Simulation summary

CaBa₃Te₄ (P4/mmm, tetragonal) was studied in TASK, where its electron effective mass equals 0.39 electron masses. Within optPBE-vdW, Ni₂CoFe (I4/mmm, tetragonal) ((001) in-plane biaxial strain of +1.2%) is found to have a magnetic moment of 1.41 μB per atom. Within HSE06, Pb₂Co₂Ca (I4/mmm, tetragonal) is found to have a volume of 21.1 Å³ per atom. Within PBEsol, NiCa₃N₃ (Cmcm, orthorhombic) is found to have a formation energy of -0.68 eV per atom. IrNbGe (P4̄2m, tetragonal) was studied in r2SCAN, where its density of states within about 0.4 eV of the Fermi level equals 0.223 states/eV per atom, its shear modulus (Hill average) equals 71.13 GPa, its Young's modulus (Hill average) equals 189.5 GPa, its elastic constant C11 equals 274.6 GPa, its elastic constant C12 equals 151.9 GPa and its elastic constant C13 equals 142.3 GPa. Within HSE06+D3(BJ), C12H16CdN2S8 (C2/m) (+1.6% biaxial strain in the (010) plane) is found to have a theoretical band gap of 2.39 eV. Be2GeSiAs4 (Ama2) was studied in PET-OMAD-S (machine-learned potential), where its formation energy equals -0.16 eV per atom. BaSr2Mg3O6 (C2) (+1.5% shear strain between [100] and [010]) was studied in rigid-ion Morse (force field), where its energy relative to the unstrained cell equals 0.248 meV/atom and its shear stress equals 0.328 GPa. Within HSE06, GaYH₆ (Fm3̄m, cubic) is found to have a theoretical smallest direct gap of 4.082 eV, a shear modulus (Hill average) of 21.68 GPa, a Young's modulus (Hill average) of 56.33 GPa, an elastic constant C11 of 110.8 GPa, an elastic constant C12 of 14.66 GPa and an elastic constant C44 of 11.88 GPa. C₄H₆N₄O₃Te₂ (P1̄, triclinic) was studied in HSE06+D3(BJ), where its formation energy equals -0.07 eV per atom. Within r2SCAN, cubic potassium germanium fluoride is found to have a volume of 15.0 Å³ per atom. Experiment gives K2GeF6 (P-3m1) a volume of 14.13 Å³/atom (diffraction). Within PBEsol, CoFeSc₄ (P4/mmm, tetragonal) is found to have a reflectance at 589 nm of 50.01 %, a refractive index at 589 nm of 3.217, an extinction coefficient at 589 nm of 2.821 and a refractive index at 193 nm of 0.731.